Calculated properties

* rhombohedral LiAgGe2Te3 in R3m: HSE06 calculated E_g 1.2 eV
* hexagonal MgO2 (magnesium dioxide) in P63/mmc: HSE06 calculated E_g 4.9 eV [observed: MgO2 (Pa-3): optical gap = 4.41 eV (nanostructure, UV-Vis absorption)]
* hexagonal Ba(OH)Cl (barium chloride hydroxide) in P63mc: DD-r2SCANH with spin-orbit coupling calculated E_g 8.2 eV
* NaZnSn in P4/nmm: PBE calculated E_g 0.0 eV
* β-oxovanadium(V) phosphate in Pnma: r2SCAN calculated E_g 1.9 eV
* BaUO2Br6 in P1: r2SCAN calculated E_g 1.5 eV
* scheelite-type NaBiMo2O8 in I-4: HSE06 calculated E_g 3.6 eV
* CaCu2Si in P63/mmc: PBEsol calculated E_g 0.0 eV
* Ba3NbAs3Se in Pnma: r2SCAN+rVV10 calculated E_g 1.1 eV
* tetragonal RhH (rhodium monohydride) in P42/mmc: PBEsol calculated E_g 0.0 eV
* phenakite-type Be2GeO4: HSE06 calculated E_g 6.2 eV
* tetragonal AgAlSe2 (silver aluminium diselenide) in P-4m2: HSE06 calculated E_g 1.9 eV [observed: AgAlSe2 (chalcopyrite, I-42d): band gap = 2.55 eV]
* GeS in Cmcm: HSE06 calculated E_g 0.6 eV [observed: GeS (orthorhombic, Pnma): band gap = 1.8 eV]
* monoclinic BiThO3(IO3) in Pc: HSE06 calculated E_g 3.7 eV
* cubic Sr2AlSbO6 in Fm-3m: DD-r2SCANH with spin-orbit coupling calculated E_g 5.7 eV
* tetragonal AgCuBr2 in P-4m2: HSE06 calculated E_g 2.0 eV
* orthorhombic LiCuBe in Imma: PBE calculated E_g 0.0 eV
* schafarzikite-type MgSb2O4: DD-r2SCANH with spin-orbit coupling calculated E_g 4.1 eV
* tetragonal NaMgSb in P4/nmm: HSE06 calculated E_g 1.6 eV
* Na3CuO2 in Ibam: HSE06 calculated E_g 2.5 eV
* 3R-copper aluminum dioxide: r2SCAN calculated E_g 2.2 eV
* tetragonal MgPtH in P4/mmm: PBEsol calculated E_g 0.0 eV
* cubic LiAsF6 (lithium hexafluoroarsenate(V)) in Fm-3m: HSE06 calculated E_g 8.1 eV
* tetragonal Li2ZnSi2 in I41/amd: r2SCAN calculated E_g 0.0 eV
* monoclinic Tl2PbHfS4 in C2/c: HSE06 calculated E_g 1.4 eV
* tetragonal Cs3BeI5 in I4/mcm: r2SCAN calculated E_g 4.5 eV
* cubic Cs2CuSbCl6 in Fm-3m: an optimally tuned hybrid with spin-orbit coupling calculated E_g 2.3 eV [observed: Cs2CuSbCl6 (double perovskite, Fm-3m): optical gap = 1.5 eV (film, 298 K, direct, UV-Vis Tauc plot)]
* hexagonal SrCaSi in P-62m: HSE06 calculated E_g 0.2 eV
* In2S2Br in C2/m: HSE06 calculated E_g 2.2 eV
* rhombohedral K2Al2As2O7 in R-3m: r2SCAN calculated E_g 5.0 eV
* trigonal SrCa8P in P-3m1: PBEsol calculated E_g 0.0 eV
* monoclinic LaY2IrI3 in P21/m: r2SCAN+rVV10 calculated E_g 0.0 eV